Simulation summary

When AgCuZn2 (I-4m2) is calculated with PET-OMat-S (machine-learned potential), the K0 is 99 GPa.
We ran DFT-PBEsol on Na3InP2O8 (C2/m) and found that its wavenumber of the lowest-lying optical phonon at the Brillouin zone centre (negative if imaginary) is 54.39 1/cm, its mean high-frequency relative permittivity is 2.821 and its long-wavelength index of refraction (isotropic average) is 1.680.
When chalcostibite copper antimony disulphide (-2.4% uniaxial deformation along [010], cell otherwise fixed) is calculated with DFT-HSE06, the wavenumber of the lowest-lying optical phonon at the Brillouin zone centre (negative if imaginary) is 33.68 1/cm.
When HfVS2Se2 (C2/m) is calculated with DFT-HSE06, the net magnetization is 0.18 μB/atom.
We ran DFT-HSE06 on SrCaCl2Br2 (P-1) and found that its calculated energy band gap is 6.20 eV.
When Al3PAs2 (I4/mmm) is calculated with GFN1-xTB (tight binding), the average volume per atom is 16.7 Å^3/atom.
Experiment gives NiS (R3m) a highest zone-centre phonon of 370 cm⁻¹ (Raman). We ran MACE-MPA-0 (machine-learned potential) on alpha-nickel monosulfide (remark: without LO-TO splitting) and found that its highest optical phonon frequency at Γ is 264 1/cm.
Measurements on TiPtSi (Pnma) find a = 6.336, b = 3.802, c = 7.337 Å (powder XRD, on the paper's own axes). When TiPtSi (Pnma) is calculated with DFT-r2SCAN, the lattice parameter a is 6.356 Å, the b-axis length is 3.795 Å, the unit-cell parameter c is 7.351 Å, the density is 10.15 g/cm3, the ⟨dNN⟩ is 2.470 Å and the minimum Pt–neighbor distance d_min is 2.387 Å.
We ran DFT-r2SCAN on MgLaCuP2 (P3m1) and found that its density is 4.649 g/cm3, its ⟨dNN⟩ is 2.580 Å, its lattice parameter a is 4.147 Å, its unit-cell parameter c is 6.924 Å and its average La-site bond length (12 nearest neighbors) is 3.257 Å.
When Nb2WMo (Cmm2) is calculated with MS-PBEl, the D(E) averaged from about 0.2 eV below to about 0.2 eV above EF is 0.642 states/eV per atom and the mean carrier speed at the Fermi energy is 6.257 10⁵ m/s.
We ran DFT-PBEsol on CaMnCr4Se8 (F-43m) and found that its largest atomic spin magnetic moment is 4.200 Bohr magnetons and its hole effective mass (harmonic mean over directions) is 2.078 m_0.
We ran DFT-r2SCAN on K2Na2SnO4 (C2/m) and found that its formation energy from the elements is -1.61 eV atom⁻¹.
We ran HSE06+D3(BJ) on ZrSnS2Se2 (Pm) (at 6 GPa) and found that its D(E) averaged from about 0.2 eV below to about 0.2 eV above EF is 0.025 states/eV per atom.
When TaReMoP3 (Cm) is calculated with MS-PBEl (remark: doubtful: it includes the strain energy of another functional's geometry), the formation energy from the elements is -0.50 eV atom⁻¹.
When B20 RuGe (P213) (-1% uniaxial strain along [001]) is calculated with DFT-r2SCAN, the average volume per atom is 14.3 Å^3/atom.
When SrCaPd2Si2 (P4mm) is calculated with rev-vdW-DF2, the D(E) averaged from about 0.2 eV below to about 0.2 eV above EF is 0.625 states/eV per atom.
When NaLiLaScTe4 (P2/m) is calculated with DFT-PBEsol, the average volume per atom is 29.0 Å^3/atom.
When K2YBiTe4 (P2/m) is calculated with mBJ (remark: doubtful), the hole effective mass (harmonic mean over directions) is 0.728 m_0.
We ran DFT-HSE06 on ilmenite-type cadmium metastannate (uniaxially strained by +1.5% along [11-20]) and found that its average volume per atom is 13.0 Å^3/atom.
We ran TPSSh on La2AlGaO6 (R-3) and found that its calculated energy band gap is 5.31 eV.
We ran PET-OMat-S (machine-learned potential) on Ge3Si3C2 (Pmm2) and found that its formation energy from the elements is 0.38 eV atom⁻¹.
When RaSrSe2 (R-3m) is calculated with DFT-HSE06, the formation energy from the elements is -2.17 eV atom⁻¹.
When PtLi2In (P4/mmm) is calculated with DFT-r2SCAN, the D(E) averaged from about 0.2 eV below to about 0.2 eV above EF is 0.329 states/eV per atom, the mean carrier speed at the Fermi energy is 8.557 10⁵ m/s, the polarization-averaged intraband plasma energy is 6.992 eV, the intraband plasma frequency ωp (E ∥ ab) is 7.436 eV, the bare c-axis plasma frequency ωp,c is 6.008 eV and the (ρλ)_avg over directions is 10.26 10⁻¹⁶ Ω m².
We ran DFT-PBEsol on ZrNi4Ga (F-43m) and found that its formation energy from the elements is -0.46 eV atom⁻¹.
When InAl5As3Sb3 (P3m1) is calculated with r²SCAN+D3(BJ) (remark: doubtful: it includes the strain energy of another functional's geometry), the formation energy from the elements is -0.35 eV atom⁻¹.
We ran DFT-HSE06 on Sn3Si5 (R3m) and found that its calculated Eg^dir is 0.578 eV.
We ran OFR2 on ZrNbWPd (Immm) (-1% uniaxial strain along [010]) and found that its D(E) averaged from about 0.2 eV below to about 0.2 eV above EF is 0.771 states/eV per atom.
We ran DFT-PBEsol on TaZrVN3 (P3) (same cell size and shape as TaNbVN3) and found that its basal-plane ρe-ph at 300 K is 38.02 μΩ·cm, its c-axis resistivity due to electron-phonon scattering at 300 K is 34.12 μΩ·cm, its λ is 0.351 and its electron mean free path (EMFP) at 300 K is 7.043 nm.
When Heusler FeCo2Ge (Fm-3m) (uniaxially strained by +1.2% along [110]) is calculated with MS-PBEl, the calculated energy band gap is 0.00 eV.
When ScGa2AlN4 (P2/m) (on the lattice of ScIn2AlN4) is calculated with DFT-HSE06, the calculated energy band gap is 1.87 eV.
When MoSiB4 (Immm) is calculated with DFT-r2SCAN, the formation energy from the elements is 0.16 eV atom⁻¹.
When Sr6ZrO8 (Fm-3m) is calculated with PET-OMat-S+D3(BJ) (machine-learned potential), the average volume per atom is 17.4 Å^3/atom.